Crystal	Symmetry	System	Functional	Remark	Result	measured
Mg2WB6	P6/mmm	-	PET-OMat-S (machine-learned potential)	-	lowest zone-centre optic mode frequency (negative when imaginary) 100.6 cm^-1	-
PbZrO2Se	P4/mmm, no. 123	at a pressure of 5 GPa	GGA-PBEsol	-	m_h* (harmonic average over directions) 0.161 m0	-
Au2PTe3I2	Pm	+2% biaxial strain in the (001) plane	LAK	-	electronic density of states near the Fermi level (within about 0.2 eV) 0.315 states/eV per atom	-
WMoO2S2	P-6m2	-	r²SCAN+rVV10	-	electronic density of states near the Fermi level (within about 0.2 eV) 0.110 states/eV per atom	-
Ti2CN	R-3m, no. 166	+2.25% biaxial strain parallel to (0001)	AM05	-	electronic density of states near the Fermi level (within about 0.2 eV) 0.318 states/eV per atom; mean magnitude of the group velocity on the Fermi surface 6.014 10⁵ m/s	-
alpha-lithium nitride	-	+1.5% biaxial strain parallel to (10-10)	PET-MAD-S 1.6 (machine-learned potential)	-	volume per atom 11.2 Å³/atom	unstrained Li3N (P6/mmm): volume = 11.36 Å³/atom (diffraction)
RuPt2NiSi2	R-3m, no. 166	at a pressure of 10 GPa	LDA	-	volume per atom 12.6 Å³/atom	-
CoBrI	R3m	-	rev-vdW-DF2	doubtful	electronic density of states near the Fermi level (within about 0.4 eV) 1.299 states/eV per atom	-
YMn2NbO6	P21/c, no. 14	-	PBE+U	-	volume per atom 12.5 Å³/atom	-
orthorhombic lanthanum scandate	-	-	revTPSS	doubtful: it includes the strain energy of another functional's geometry	structural energy difference relative to the P3m1 form -217.6 meV atom⁻¹	-
MoPb2	P6222, no. 180	-	LDA	-	single-crystal elastic constant C44 54.74 GPa; ν_H 0.300; longitudinal sound speed in the polycrystalline material 3.685 km/s; v_t (polycrystal) 1.970 km/s; elastic Debye temperature θ_D 239.2 K	-
MoReS2Se2	-	2D sheet, uniaxial strain ε_yy = +1.5%, y in-plane and ⊥ shortest lattice vector	GGA-PBEsol	doubtful	E_vac − E_F 4.73 eV	-